DFT results

When SbB2As3 (P-6m2) (+2% biaxial strain in the (0001) plane) is calculated with PBE+D3(BJ), the lattice constant a is 3.510 Å, the lattice constant c is 24.19 Å, the density is 4.735 g/cm³ and the strain normal to the (0001) plane is -0.450 %.
We ran PBE on In2Ga3AlN6 (#8) (+2.4% equibiaxial strain in (100)) and found that its lattice constant a is 12.12 Å, its lattice constant b is 3.388 Å, its lattice constant c is 8.055 Å, its density is 5.740 g/cm³, its mean distance to the nearest neighbour is 1.995 Å and its shortest distance from N to its first shell of neighbours is 1.948 Å.
We ran PBE+D3(BJ) on SbVC2 (#186) and found that its lattice constant a is 3.273 Å, its lattice constant c is 13.80 Å, its density is 5.103 g/cm³ and its mean distance to the nearest neighbour is 1.999 Å.
We ran r2SCAN on In3As2Sb (#10) and found that its lattice constant a is 7.065 Å, its lattice constant b is 4.128 Å, its lattice constant c is 10.22 Å, its density is 6.864 g/cm³, its mean distance to the nearest neighbour is 2.863 Å and its β of the conventional cell is 90.42 °.
When ordered BiTe0.5Se0.5 (#156) is calculated with PBE+D3(BJ), the lattice constant a is 4.323 Å, the lattice constant c is 23.14 Å, the density is 8.307 g/cm³, the mean distance to the nearest neighbour is 3.017 Å, the shortest distance from Bi to its first shell of neighbours is 2.902 Å and the longest distance from Bi to its first shell of neighbours is 3.367 Å.
When In5AlAs6 (#8) is calculated with r2SCAN, the lattice constant a is 22.17 Å, the lattice constant b is 4.268 Å, the lattice constant c is 7.390 Å, the density is 5.292 g/cm³, the mean distance to the nearest neighbour is 2.578 Å and the β of the conventional cell is 109.5 °.
When stannite Cu2MnSnS4 (#121) (+2.25% equibiaxial strain in (001)) is calculated with PBEsol, the lattice constant a is 5.550 Å, the lattice constant c is 10.37 Å, the density is 4.459 g/cm³, the mean distance to the nearest neighbour is 2.324 Å, the shortest distance from S to its first shell of neighbours is 2.294 Å and the longest distance from S to its first shell of neighbours is 2.463 Å. Experimentally, unstrained Cu2MnSnS4 (tetragonal, I-42m) has a = 5.548 Å and a density of 4.343 g/cm³ (X-ray density).
When a sheet of TaIrTe4 is calculated with PBE, the lattice constant a is 3.801 Å, the lattice constant b is 12.55 Å, the mean distance to the nearest neighbour is 2.708 Å and the height between the outermost atoms is 4.039 Å.
We ran PBEsol on ordered Sc0.5Al0.5N (#164) (-0.75% equibiaxial strain in (0001)) and found that its lattice constant a is 2.999 Å, its lattice constant c is 14.85 Å, its density is 4.306 g/cm³, its mean distance to the nearest neighbour is 2.117 Å, its shortest distance from N to its first shell of neighbours is 2.064 Å and its longest distance from N to its first shell of neighbours is 2.182 Å.
When Li2TaNbO6 (#146) is calculated with PBE, the lattice constant a is 5.184 Å, the lattice constant c is 13.95 Å, the density is 5.888 g/cm³, the mean distance to the nearest neighbour is 1.936 Å, the shortest distance from O to its first shell of neighbours is 1.900 Å and the longest distance from O to its first shell of neighbours is 2.302 Å.
We ran PBE on Ba3Ni4Si16 (#139) and found that its lattice constant a is 6.066 Å and its lattice constant c is 22.00 Å.
When ordered Hf0.25Zr0.75S2 (#115) (at a pressure of 3 GPa) is calculated with PBEsol, the lattice constant a is 4.324 Å, the lattice constant c is 12.45 Å, the density is 5.054 g/cm³, the mean distance to the nearest neighbour is 2.519 Å, the shortest distance from Hf to its first shell of neighbours is 2.514 Å and the longest distance from Hf to its first shell of neighbours is 2.514 Å.
We ran PBE on PbZrS3 (#62) (-1.2% equibiaxial strain in (010)) and found that its lattice constant a is 9.216 Å, its lattice constant b is 3.831 Å, its lattice constant c is 13.91 Å, its density is 5.337 g/cm³, its mean distance to the nearest neighbour is 2.590 Å and its shortest distance from S to its first shell of neighbours is 2.519 Å. Measurements on PbZrS3 (Pnma) find a = 9.013, b = 3.766, c = 13.924 Å (diffraction, on the paper's own axes).
We ran PBEsol on In2AlAs2Sb (#156) (at a pressure of 4 GPa) and found that its lattice constant a is 4.217 Å, its lattice constant c is 10.38 Å, its density is 5.489 g/cm³, its mean distance to the nearest neighbour is 2.533 Å, its shortest distance from In to its first shell of neighbours is 2.584 Å and its longest distance from In to its first shell of neighbours is 2.741 Å.
When La2CrGa10 (#139) is calculated with PBE, the lattice constant a is 4.341 Å and the lattice constant c is 27.80 Å.
When ordered Sn0.25Ge0.75S (#6) is calculated with rev-vdW-DF2, the lattice constant a is 4.310 Å, the lattice constant b is 3.763 Å, the lattice constant c is 10.74 Å, the density is 4.432 g/cm³, the mean distance to the nearest neighbour is 2.482 Å and the β of the conventional cell is 90.19 °.